{"formula": "rock salt HfN", "sg": "No. 225", "case": "Mg-on-Hf substitution, 1 in every 27 substituted", "xc": "r2SCAN+SOC", "remark": "doubtful", "substitutional energy [eV]": 0.6}
{"formula": "rubidium lanthanum selenide (RbLaSe2)", "sg": "No. 166", "case": "(11-20) facet, 4.4 Å thick", "xc": "r2SCAN", "theoretical VBM–CBM gap [eV]": 3.1}
{"formula": "strontium yttrium gold selenide (SrYAuSe3)", "sg": "No. 11", "xc": "HSE06", "formation energy [eV per atom]": -1.7}
{"formula": "Ta-Ni-Pd-Al compound Ta2NiPd11Al2", "sg": "No. 139", "xc": "EAM (force field)", "transverse acoustic velocity v_T in polycrystalline form [km/s]": 1.478, "Θ_D (elastic) [K]": 201.9}
{"formula": "Cu-Al compound Cu7Al6", "sg": "No. 166", "case": "(10-11) facet, 12.4 Å thick", "xc": "PBEsol", "DOS within ~0.2 eV of E_F [states/eV per atom]": 0.288}
{"formula": "Mg-Zn-In compound Mg3Zn2In", "sg": "No. 123", "case": "(110) facet, 4.6 Å thick", "xc": "HSE06", "remark": "doubtful: it includes the strain energy of another functional's geometry", "E_surf [J/m²]": 0.7}
{"formula": "MnPt8", "sg": "I4/mmm", "xc": "PBEsol", "DOS within ~0.4 eV of E_F [states/eV per atom]": 1.157, "spin polarization ratio near the Fermi energy [%]": 23.65, "maximum atom-resolved spin moment [μ_B]": 3.617}
{"formula": "ordered Mg0.25Cd0.75Te", "sg": "No. 121", "case": "neutral vacancy on the Cd sublattice (site 2 of 2), pure-element reservoirs, 32-atom supercell", "xc": "PBEsol", "remark": "doubtful", "energy of formation [eV]": 2.6}
{"formula": "scandium palladium germanide (Sc3Pd2Ge4)", "sg": "No. 12", "xc": "optB86b-vdW", "DOS within ~0.4 eV of E_F [states/eV per atom]": 0.421}
{"formula": "ordered PbS0.2Te0.8", "sg": "No. 12", "case": "Na-on-Pb substitution (next to 6 Te), 1 in every 15 substituted", "xc": "r2SCAN", "average distance from the dopant site to its 6 nearest neighbors [Å]": 3.215, "volumetric strain based on volume per atom [%]": -0.914}
{"formula": "CrAuSe4", "sg": "P2/m", "xc": "HSE06", "theoretical largest eigenvalue gap in the neighborhood of the Fermi level [eV]": 0.575, "theoretical energy separation between the highest filled and lowest empty states [eV]": 0.575, "maximum atom-resolved spin moment [μ_B]": 3.097}
{"formula": "In4GaAsSb4", "sg": "Imm2", "case": "(010) surface, 9.0 Å film", "xc": "PBEsol", "theoretical VBM–CBM gap [eV]": 0.5}
{"formula": "Ta-Nb-Mn compound Ta2Nb2Mn", "sg": "No. 139", "case": "(101) facet, 12.4 Å thick", "xc": "HSE06", "DOS within ~0.2 eV of E_F [states/eV per atom]": 0.667}
{"formula": "C1 Ge1 In1 V1", "case": "2D form", "xc": "MS2", "remark": "doubtful", "WF [eV]": 3.9}
{"formula": "La-Zn-Al compound LaZn2Al2", "sg": "No. 139", "xc": "PBEsol", "a [Å]": 4.214, "length of lattice vector c [Å]": 10.87, "observed": "a = 4.292, c = 11.015 Å (diffraction)"}
{"formula": "lanthanum scandium oxide (LaScO3)", "sg": "No. 161", "xc": "MACE-MPA-0 (machine-learned potential)", "bulk modulus [GPa]": 113}
{"formula": "zirconium cobalt arsenide (Zr6CoAs2)", "sg": "No. 157", "case": "neutral interstitial Co, pure-element reservoirs, 27-atom supercell", "xc": "PBEsol", "energy of formation [eV]": 1.3}
{"formula": "Cl1 Cr1 O1", "sg": "No. 59", "case": "2D form, 1-layer-thick film", "xc": "r2SCAN", "maximum atom-resolved spin moment [μ_B]": 2.911}
{"formula": "Zr3TaC2N2", "sg": "R-3m", "case": "(11-20) surface, 6.4 Å film", "xc": "r2SCAN+SOC", "remark": "doubtful", "DOS within ~0.2 eV of E_F [states/eV per atom]": 0.429}
{"formula": "Ba2La4Sb3O2", "sg": "I4/mmm", "case": "neutral O interstitial, 33-atom cell, from the pure elements", "xc": "PBEsol", "energy of formation [eV]": -3.8}
{"formula": "tantalum aluminum silicide (Ta4AlSi)", "sg": "No. 97", "case": "(100) facet, 12.4 Å thick", "xc": "r2SCAN", "theoretical VBM–CBM gap [eV]": 0.0}
{"formula": "Ag-Cu compound AgCu", "sg": "No. 129", "case": "(001) facet, 14.0 Å thick", "xc": "HISS", "remark": "doubtful: it includes the strain energy of another functional's geometry", "E_surf [J/m²]": 0.9}
{"formula": "magnesium indium arsenide (MgIn2As2)", "case": "thin film exposing the (10-10) face, ca. 10 Å thick, in the ordered crystal's own setting, outermost In sites occupied by Al", "xc": "PBEsol", "average nearest-neighbor distance ⟨d_NN⟩ [Å]": 2.590, "z_max − z_min of the atomic positions [Å]": 9.595, "distance from a substituted site to the nearest host atom in the film [Å]": 2.429}
{"formula": "titanium vanadium carbide (Ti2V2C3)", "sg": "No. 12", "case": "(010) facet, 7.5 Å thick", "xc": "PBEsol", "WF [eV]": 3.5}
{"formula": "La-Pd-Zn compound La2Pd6Zn", "sg": "No. 164", "case": "neutral vacancy on the La sublattice, pure-element reservoirs, 27-atom supercell", "xc": "r2SCAN", "energy of formation [eV]": 5.1}
{"formula": "Ba5SnS6", "sg": "C2/m", "case": "(010) surface, 19.9 Å film", "xc": "PET-OMat-S (machine-learned potential)", "E_surf [J/m²]": 0.5}
{"formula": "As1 P3", "case": "Se-on-As substitution in a sheet, 1 in every 12 substituted", "xc": "r2SCAN+rVV10", "substitutional energy [eV]": 0.8}
{"formula": "Au-Ag-Zn compound Au3AgZn4", "sg": "No. 166", "xc": "PBEsol", "volume [Å³/atom]": 15}
{"formula": "Ag2 Mg1 Si1 Te4", "sg": "No. 121", "case": "(100) facet, 15.7 Å thick", "xc": "r2SCAN", "E_vac − E_CBM [eV]": 5.0}
{"formula": "Co-Ag compound Co3Ag2", "sg": "No. 156", "xc": "PBEsol+DMFT", "largest long-lived d-shell local moment in the paramagnetic state [μ_B]": 1.655, "instantaneous d-shell moment (maximum over sites) [μ_B]": 1.879}
{"formula": "magnesium copper tin selenide (MgCu2SnSe4)", "sg": "No. 31", "case": "Zn-on-Cu substitution, 1 in every 8 substituted", "xc": "r2SCAN", "substitutional energy [eV]": -0.2}
{"formula": "KNaGdTaO5", "sg": "P4/nmm", "case": "N substituting for O (6-fold site), 1 in 20", "xc": "HSE06", "theoretical largest eigenvalue gap in the neighborhood of the Fermi level [eV]": 3.607, "theoretical energy separation between the highest filled and lowest empty states [eV]": 1.210, "total spin moment m_s of the cell [μ_B]": 29, "maximum atom-resolved spin moment [μ_B]": 6.841}